Calculated properties

crystal & space group & system & experimental value & theory & remark & result \\
\hline
monoclinic Sr$_{3}$Ga$_{2}$P$_{4}$ & C2/c, no. 15 & Ga self-interstitial (Ga$_{\mathrm{i}}$), at the allowed chemical potentials that minimize its formation energy & - & r2SCAN with HSE06 band edges & further charges may be stable & E$_{form}$ at the VBM (q = +3) 0.07 eV; E$_{form}$ at the VBM (q = +2) 0.60 eV; E$_{form}$ at the VBM (q = +1) 1.12 eV; E$_{form}$ at the VBM (q = 0) 2.67 eV \\
Pd3P2S8 & P-3m1 & interstitial Cu & - & r2SCAN+rVV10 with HSE06 band edges & - & (1+/0) charge transition level above the VBM 1.97 eV; (1+/0) charge transition level below the CBM 0.62 eV \\
hexagonal GdScO$_{3}$ (gadolinium scandate) & P6$_{3}$/mmc, no. 194 & (10$\bar{1}$1) facet, top layer half a layer of Gd, then 2 O, from the bulk band edges & - & r2SCAN & - & VBM depth below vacuum 4.8 eV \\
Pb7SnTe8 & Fm-3m & - & - & r2SCAN+rVV10 & - & volume 34 A^3/atom \\
tetragonal Zn$_{2}$TeSe & P$\bar{4}$m2, no. 115 & self-trapped hole & - & r2SCAN+rVV10 & no self-trapped carrier was found & self-trapping energy 0.00 eV \\
monoclinic Cu$_{2}$CdSiTeSe$_{3}$ & Cm, no. 8 & In atom occupying a Cd lattice site (In$_{\mathrm{Cd}}$), at the allowed chemical potentials that minimize its formation energy & - & r2SCAN with HSE06 band edges & - & defect formation energy at mid-gap 0.55 eV \\
tetragonal CoCu$_{2}$Al$_{7}$ & P4/mnc, no. 128 & dilute W solute & - & r2SCAN & it replaces Cu; with a chemical potential of -0.51 eV for the replaced atom & solution energy relative to the elemental solute 0.79 eV \\
B2 nickel monoaluminide & Pm$\bar{3}$m, no. 221 & dilute Fe solute & - & r2SCAN & it replaces Ni; with a chemical potential of -0.83 eV for the replaced atom & solution energy relative to the elemental solute 0.12 eV \\
rhombohedral MgAl$_{2}$S$_{4}$ (magnesium thioaluminate) & R$\bar{3}$m, no. 166 & vacancy on the S sublattice (V$_{\mathrm{S}}$), 6c site (0, 0, 0.3) & - & r2SCAN+rVV10 with HSE06 band edges & further charges may be stable & no-phonon line energy for electron trapping by the defect in charge state +2 1.62 eV; lattice relaxation energy for electron capture by the +2 charge state 1.33 eV \\
orthorhombic Bi$_{3}$AlO$_{6}$ & Cmc2$_{1}$, no. 36 & (110) facet, top layer O, then Bi, O and Al, from the bulk band edges & - & HSE06 & - & conduction band minimum below the vacuum level 2.5 eV \\
α-aluminum phosphate & - & interstitial H atom (H$_{\mathrm{i}}$) & - & r2SCAN with HSE06 band edges & - & (1+/1-) charge transition level above the VBM 4.88 eV; (1+/1-) charge transition level below the CBM 2.83 eV \\
tetragonal BaPtAuSn$_{2}$ & P4/nmm, no. 129 & (001) facet, top layer half a layer of Au, then Sn & - & r2SCAN & - & half the trace of the surface stress tensor (tensile positive) -0.6 N/m \\
cubic Mg$_{3}$NiO$_{4}$ & Pm$\bar{3}$m, no. 221 & neutral vacancy on the O sublattice (V$_{\mathrm{O}}$), Wyckoff position 3d at (0.5, 0, 0), in the O-rich limit & - & r2SCAN+U & - & E$_{form}$ 6.0 eV \\
tetragonal Cu$_{2}$InGaS$_{4}$ & I$\bar{4}$, no. 82 & Cu-on-In antisite defect (Cu$_{\mathrm{In}}$) & - & HSE06 & - & (0/1-) charge transition level above the VBM 0.28 eV; (0/1-) charge transition level below the CBM 1.39 eV; (1-/2-) charge transition level above the VBM 1.03 eV; (1-/2-) charge transition level below the CBM 0.65 eV \\
orthorhombic Fe$_{3}$O$_{4}$ (iron(II,III) oxide) & Imma, no. 74 & - & Fe3O4 (Fd-3m): volume = 10.57 Å³/atom (diffraction) & r2SCAN+U & - & volume 11 A^3/atom \\
pyrite-type SnO2 & Pa-3 & (110) surface, ending in O over Sn2O2, from the bulk band edges & SnO2 (rutile, P42/mnm): ionisation energy = 8.5 eV & r2SCAN & - & VBM depth below vacuum 7.5 eV \\
2H-tin disulfide & - & S-on-Sn antisite defect (S$_{\mathrm{Sn}}$), at the allowed chemical potentials that minimize its formation energy & - & r2SCAN+rVV10 with HSE06 band edges & further charges may be stable & E$_{form}$ at the VBM (q = +2) 2.16 eV; E$_{form}$ at the VBM (q = +1) 1.47 eV; E$_{form}$ at the VBM (q = 0) 1.77 eV \\
GaAlO3 & R32 & (01-12) surface, ending in 2 O over GaAl, from the bulk band edges & - & r2SCAN & - & conduction band minimum below the vacuum level 2.3 eV \\
orthorhombic SrCo(AsO$_{4}$)(OH) & P2$_{1}$2$_{1}$2$_{1}$, no. 19 & (110) facet, top layer O, then O, Sr and AsO$_{2}$ & - & r2SCAN+U & - & specific surface energy 0.8 J/m2 \\
GaAl3Sb4 & P-43m & Al vacancy & - & r2SCAN+rVV10 with HSE06 band edges & - & no-phonon line energy for hole trapping by the defect in charge state -2 0.57 eV; E$_{rel}$ (h⁺ capture at q = -2) 0.09 eV; avg. phonon energy (h⁺ capture at q = -2) 20 meV; lower limit on the Huang–Rhys factor for hole capture by a center of charge -2 4.6; classical nonradiative hole-trapping barrier (defect charge -2 before capture) 0.62 eV; emission peak energy for radiative hole capture in charge state -2 0.48 eV \\
monoclinic Ba$_{2}$LaTaO$_{6}$ & C2/m, no. 12 & Ba-on-La antisite defect (Ba$_{\mathrm{La}}$) & - & r2SCAN with HSE06 band edges & - & (1+/0) charge transition level above the VBM 0.81 eV; (1+/0) charge transition level below the CBM 4.28 eV \\
okayamalite (Ca$_{2}$SiB$_{2}$O$_{7}$) & - & vacancy on the B sublattice (V$_{\mathrm{B}}$), at the allowed chemical potentials that minimize its formation energy & - & r2SCAN with HSE06 band edges & further charges may be stable & defect formation energy at mid-gap 1.68 eV \\
rhombohedral NaSn$_{2}$(PO$_{4}$)$_{3}$ & R$\bar{3}$c, no. 167 & Sb atom occupying a Sn lattice site (Sb$_{\mathrm{Sn}}$) & - & r2SCAN with HSE06 band edges & - & no-phonon line energy for hole trapping by the defect in charge state -1 3.26 eV; E$_{rel}$ (h⁺ capture at q = -1) 1.48 eV; avg. phonon energy (h⁺ capture at q = -1) 71 meV; classical nonradiative hole-trapping barrier (defect charge -1 before capture) 0.53 eV; emission peak energy for radiative hole capture in charge state -1 1.78 eV; photoluminescence linewidth at 300 K for recombination of a valence-band hole with the defect in charge state -1 0.82 eV \\
titanite-type CaGe$_{2}$O$_{5}$ & C2/c, no. 15 & - & - & r2SCAN & - & ΔH$_{f}$ -2.3 eV atom⁻¹ \\